Computed values

When SrMgO2 in Pnma is calculated with r2SCAN shifted to the HSE06 gap, the RI (long-wavelength limit) is 1.78, the high-frequency dielectric constant is 3.16, the refractive index at 589 nm is 1.80, the long-wavelength Δn is 0.008, the optical anisotropy Δn (589 nm) is 0.007 and the Abbe's number is 43.
We ran r2SCAN+rVV10 shifted to the HSE06 gap on Hg2MnTe3 in P3m1, no. 156 and found that its RI (long-wavelength limit) is 3.19, its high-frequency dielectric constant is 10.2, its refractive index at 589 nm is 3.58, its long-wavelength Δn is 0.103, its optical anisotropy Δn (589 nm) is 0.406 and its E_onset (direct absorption, α = 1/μm) is 0.77 eV.
We ran r2SCAN shifted to the HSE06 gap on Tl2ReF6 in P-3m1 and found that its RI (long-wavelength limit) is 1.76, its high-frequency dielectric constant is 3.10, its refractive index at 589 nm is 1.79, its long-wavelength Δn is 0.031, its optical anisotropy Δn (589 nm) is 0.033 and its Abbe's number is 43.
We ran r2SCAN shifted to the HSE06 gap + SOC on PaO(AsO4) in C2/c, no. 15 and found that its RI (long-wavelength limit) is 1.78, its high-frequency dielectric constant is 3.18, its refractive index at 589 nm is 1.81, its long-wavelength Δn is 0.100, its optical anisotropy Δn (589 nm) is 0.108 and its Abbe's number is 40.
When Li4PdP2S8 in P-1, no. 2 is calculated with r2SCAN shifted to the HSE06 gap, the RI (long-wavelength limit) is 2.19, the high-frequency dielectric constant is 4.78, the refractive index at 589 nm is 2.29, the long-wavelength Δn is 0.228, the optical anisotropy Δn (589 nm) is 0.290 and the Abbe's number is 14.
We ran r2SCAN+rVV10 shifted to the HSE06 gap on AlNSBr3 in P2_1/c, no. 14 and found that its RI (long-wavelength limit) is 1.96, its high-frequency dielectric constant is 3.83, its refractive index at 589 nm is 2.07, its long-wavelength Δn is 0.243, its optical anisotropy Δn (589 nm) is 0.344 and its E_onset (direct absorption, α = 1/μm) is 2.76 eV.
When C8H20N6O4S2 in P-1, no. 2 is calculated with r2SCAN+rVV10 shifted to the HSE06 gap, the RI (long-wavelength limit) is 1.71, the high-frequency dielectric constant is 2.94, the refractive index at 589 nm is 1.74, the long-wavelength Δn is 0.261, the optical anisotropy Δn (589 nm) is 0.290 and the Abbe's number is 35.
When C16H13N3O5S in P-1, no. 2 is calculated with r2SCAN+rVV10 shifted to the HSE06 gap, the RI (long-wavelength limit) is 1.85, the high-frequency dielectric constant is 3.42, the refractive index at 589 nm is 1.92, the long-wavelength Δn is 0.512, the optical anisotropy Δn (589 nm) is 0.616 and the Abbe's number is 14.
We ran r2SCAN+U shifted to the HSE06 gap on CeNi(PO4)2 in P-3m1, no. 164 and found that its RI (long-wavelength limit) is 2.01, its high-frequency dielectric constant is 4.04, its refractive index at 589 nm is 2.27, its long-wavelength Δn is 0.012, its optical anisotropy Δn (589 nm) is 0.076 and its E_onset (direct absorption, α = 1/μm) is 2.36 eV.
When BaBOF3 in P2_1/c, no. 14 is calculated with r2SCAN shifted to the HSE06 gap, the RI (long-wavelength limit) is 1.55, the high-frequency dielectric constant is 2.39, the refractive index at 589 nm is 1.55, the long-wavelength Δn is 0.008, the optical anisotropy Δn (589 nm) is 0.008 and the Abbe's number is 100.
We ran r2SCAN+rVV10 shifted to the HSE06 gap on BeIn2Se4 in I-4, no. 82 and found that its RI (long-wavelength limit) is 2.60, its high-frequency dielectric constant is 6.79, its refractive index at 589 nm is 2.88, its long-wavelength Δn is 0.088, its optical anisotropy Δn (589 nm) is 0.148 and its E_onset (direct absorption, α = 1/μm) is 2.24 eV.
We ran r2SCAN+rVV10 shifted to the HSE06 gap on C12H10ClIN2 in P-1 and found that its RI (long-wavelength limit) is 1.94, its high-frequency dielectric constant is 3.74, its refractive index at 589 nm is 2.06, its long-wavelength Δn is 0.463, its optical anisotropy Δn (589 nm) is 0.539 and its E_onset (direct absorption, α = 1/μm) is 2.59 eV.
When Ca2CoF6 in P2_1/c, no. 14 is calculated with r2SCAN+U shifted to the HSE06 gap, the RI (long-wavelength limit) is 1.47, the high-frequency dielectric constant is 2.16, the refractive index at 589 nm is 1.48, the long-wavelength Δn is 0.018, the optical anisotropy Δn (589 nm) is 0.018 and the Abbe's number is 87.
We ran r2SCAN shifted to the HSE06 gap on LuTiO3Cl in C2/m, no. 12 and found that its RI (long-wavelength limit) is 2.04, its high-frequency dielectric constant is 4.16, its refractive index at 589 nm is 2.09, its long-wavelength Δn is 0.060, its optical anisotropy Δn (589 nm) is 0.068 and its Abbe's number is 32.
We ran r2SCAN+U shifted to the HSE06 gap on Tl2WF6 in P2_1/c, no. 14 and found that its RI (long-wavelength limit) is 1.75, its high-frequency dielectric constant is 3.07, its refractive index at 589 nm is 1.80, its long-wavelength Δn is 0.029, its optical anisotropy Δn (589 nm) is 0.036 and its E_onset (direct absorption, α = 1/μm) is 3.37 eV.
When AgSiTeO6 in C2/c, no. 15 is calculated with r2SCAN shifted to the HSE06 gap, the RI (long-wavelength limit) is 2.33, the high-frequency dielectric constant is 5.43, the refractive index at 589 nm is 3.19, the long-wavelength Δn is 0.368, the optical anisotropy Δn (589 nm) is 1.107 and the E_onset (direct absorption, α = 1/μm) is 2.22 eV.
When Cu(NH3)Cl in I213 is calculated with r2SCAN+rVV10 shifted to the HSE06 gap, the RI (long-wavelength limit) is 1.80, the high-frequency dielectric constant is 3.23, the refractive index at 589 nm is 1.84, the Abbe's number is 29, the E_onset (direct absorption, α = 1/μm) is 4.83 eV and the computed absorption onset energy minus bandgap is 1.16 eV.
We ran r2SCAN+rVV10 shifted to the HSE06 gap on C10H22MgO2 in C2/c and found that its RI (long-wavelength limit) is 1.60, its high-frequency dielectric constant is 2.56, its refractive index at 589 nm is 1.62, its long-wavelength Δn is 0.030, its optical anisotropy Δn (589 nm) is 0.037 and its Abbe's number is 43.
We ran r2SCAN shifted to the HSE06 gap on RbC4N5 in P21/c and found that its RI (long-wavelength limit) is 1.69, its high-frequency dielectric constant is 2.86, its refractive index at 589 nm is 1.73, its long-wavelength Δn is 0.401, its optical anisotropy Δn (589 nm) is 0.443 and its Abbe's number is 24.
We ran r2SCAN shifted to the HSE06 gap on CsH3 in Cmcm and found that its RI (long-wavelength limit) is 1.63, its high-frequency dielectric constant is 2.66, its refractive index at 589 nm is 1.68, its long-wavelength Δn is 0.106, its optical anisotropy Δn (589 nm) is 0.129 and its Abbe's number is 16.
We ran r2SCAN shifted to the HSE06 gap on CsHo(SeO4)2 in P-3, no. 147 and found that its RI (long-wavelength limit) is 1.61, its high-frequency dielectric constant is 2.60, its refractive index at 589 nm is 1.63, its long-wavelength Δn is 0.018, its optical anisotropy Δn (589 nm) is 0.018 and its Abbe's number is 56.
Experiment gives GeO2 (P42/mnm) an electronic permittivity of 4.4 (along c). Experiment gives GeO2 (amorphous) a refractive index of 1.6. Experiment gives GeO2 (hexagonal, P3121) a size of the birefringence of 0.04. When germanium oxide (GeO2) in Fddd, no. 70 is calculated with r2SCAN shifted to the HSE06 gap, the RI (long-wavelength limit) is 1.57, the high-frequency dielectric constant is 2.47, the refractive index at 589 nm is 1.59, the long-wavelength Δn is 0.017, the optical anisotropy Δn (589 nm) is 0.017 and the Abbe's number is 51.
When BaV13O18 in P1 is calculated with r2SCAN+U shifted to the HSE06 gap, the RI (long-wavelength limit) is 2.74, the high-frequency dielectric constant is 7.49, the refractive index at 589 nm is 2.25, the long-wavelength Δn is 0.763, the optical anisotropy Δn (589 nm) is 1.412 and the E_onset (direct absorption, α = 1/μm) is 1.38 eV.
When Sr3Rh2O9 in R-3c, no. 167 is calculated with r2SCAN shifted to the HSE06 gap, the RI (long-wavelength limit) is 2.71, the high-frequency dielectric constant is 7.36, the refractive index at 589 nm is 3.93, the long-wavelength Δn is 0.013, the optical anisotropy Δn (589 nm) is 0.236 and the E_onset (direct absorption, α = 1/μm) is 2.10 eV.
When TlBa2(OH)7 in C2/c, no. 15 is calculated with r2SCAN shifted to the HSE06 gap, the RI (long-wavelength limit) is 1.72, the high-frequency dielectric constant is 2.97, the refractive index at 589 nm is 1.75, the long-wavelength Δn is 0.025, the optical anisotropy Δn (589 nm) is 0.026 and the Abbe's number is 37.
In the lab, LaBO3 (Pnma) shows a refractive index of 1.8 (at 589 nm, least principal value). We ran r2SCAN shifted to the HSE06 gap on lanthanum orthoborate (LaBO3) in P-1, no. 2 and found that its RI (long-wavelength limit) is 1.79, its high-frequency dielectric constant is 3.20, its refractive index at 589 nm is 1.81, its long-wavelength Δn is 0.097, its optical anisotropy Δn (589 nm) is 0.101 and its Abbe's number is 58.
When Tl3PmHo2Se6 in C2/m, no. 12 is calculated with r2SCAN+rVV10 shifted to the HSE06 gap, the RI (long-wavelength limit) is 2.74, the high-frequency dielectric constant is 7.52, the refractive index at 589 nm is 3.00, the long-wavelength Δn is 0.083, the optical anisotropy Δn (589 nm) is 0.108 and the E_onset (direct absorption, α = 1/μm) is 2.79 eV.
When TlTaTeO6 in P312, no. 149 is calculated with r2SCAN shifted to the HSE06 gap, the RI (long-wavelength limit) is 1.96, the high-frequency dielectric constant is 3.82, the refractive index at 589 nm is 2.01, the long-wavelength Δn is 0.068, the optical anisotropy Δn (589 nm) is 0.065 and the E_onset (direct absorption, α = 1/μm) is 3.63 eV.
We ran r2SCAN shifted to the HSE06 gap on Cd2SnSiP4 in I-4, no. 82 and found that its RI (long-wavelength limit) is 3.09, its high-frequency dielectric constant is 9.54, its refractive index at 589 nm is 3.66, its long-wavelength Δn is 0.004, its optical anisotropy Δn (589 nm) is 0.026 and its E_onset (direct absorption, α = 1/μm) is 2.06 eV.
We ran r2SCAN shifted to the HSE06 gap on zinc selenite (ZnSeO3) in Pbca, no. 61 and found that its RI (long-wavelength limit) is 1.87, its high-frequency dielectric constant is 3.49, its refractive index at 589 nm is 1.90, its long-wavelength Δn is 0.140, its optical anisotropy Δn (589 nm) is 0.150 and its Abbe's number is 38.
When CaCr(PO4)2 in C2/m, no. 12 is calculated with r2SCAN+U shifted to the HSE06 gap, the RI (long-wavelength limit) is 2.05, the high-frequency dielectric constant is 4.21, the refractive index at 589 nm is 2.22, the long-wavelength Δn is 0.445, the optical anisotropy Δn (589 nm) is 0.939 and the E_onset (direct absorption, α = 1/μm) is 1.79 eV.
When Li4OCl2 in I4/mmm is calculated with r2SCAN shifted to the HSE06 gap, the RI (long-wavelength limit) is 1.69, the high-frequency dielectric constant is 2.87, the refractive index at 589 nm is 1.71, the long-wavelength Δn is 0.000, the optical anisotropy Δn (589 nm) is 0.001 and the Abbe's number is 49.